Computed values

- Rb₃Cd₂MnBr₉ (P3̄m1): HSE06 computed band gap 2.09 eV
- Cs₂KGdCl₆ (Fm3̄m): HSE06 computed band gap 6.47 eV
- huntite-type gadolinium ferroborate: r2SCAN+U computed band gap 2.67 eV
- C10H8N4 (P-1): HSE06 computed band gap 3.09 eV
- W2O5 (Cmmm): HSE06 computed band gap 0.00 eV
- CdMnBr₄ (P2/m): HSE06 computed band gap 3.89 eV
- Y2HgI6 (P-31m): HSE06 computed band gap 2.53 eV
- Lu4Zr3O12 (P1): GW (G0W0 from r2SCAN) computed band gap 6.56 eV
- SrAlI (R3m): r2SCAN+rVV10 computed band gap 0.00 eV
- Li₄PaPu₃S₈ (R3̄m): r2SCAN computed band gap 0.00 eV
- BaGeIrO₆ (P312): HSE06 computed band gap 1.65 eV
- Cs2TlP (Imm2): HSE06 computed band gap 0.88 eV
- EuGe₂I₆ (C2/m): HSE06 computed band gap 2.24 eV
- Rb₂TlPaF₈ (I4̄m2): HSE06 computed band gap 4.89 eV
- Sn₄Te₅ (P3̄m1): HSE06 computed band gap 0.00 eV
- KCuZrSe₃ (Cmcm): HSE06 computed band gap 1.01 eV; vs measured: band gap 0.9 eV (powder, diffuse reflectance)
- BaLa2CoO5 (Immm): HSE06 computed band gap 3.05 eV
- Fe₃OF₇ (Cc): r2SCAN+U computed band gap 2.84 eV
- AcCoSbO₆ (C2): HSE06 computed band gap 3.13 eV
- Cu₂AuGaSe₄ (I4̄2m): HSE06 computed band gap 0.00 eV
- InGaTe₃ (P2₁/c): HSE06 computed band gap 1.19 eV
- ZnV₂Te₄ (I4₁/amd): r2SCAN+rVV10 computed band gap 0.00 eV
- Li2Ca4Si4O13 (P-1): r2SCAN computed band gap 5.21 eV
- Nd₂Zn₁₇ (R3̄m): r2SCAN (remark: 4f levels left out) computed band gap 0.00 eV